Computed values

formula, space group, functional, remark, result, experiment
NaO2F2, C2/m, HSE06, -, lowest optical phonon at the zone centre (negative if imaginary) -56.71 cm⁻¹, -
AlPd2Nb, P4/mmm, LDA, without LO-TO splitting, highest zone-center phonon frequency 323 cm⁻¹, -
gallium niobate, C2/m, r2SCAN, -, density 5.040 g/cm³; mean distance to the nearest neighbour 1.883 Å; lattice constant a 12.49 Å; lattice constant b 3.794 Å; lattice constant c 6.622 Å; β of the conventional cell 107.9 °, "a = 12.66, b = 3.792, c = 6.615 Å (diffraction, on the paper's own axes)"
BiInCdMg, Pmmm, LDA, -, bulk modulus 52 GPa, -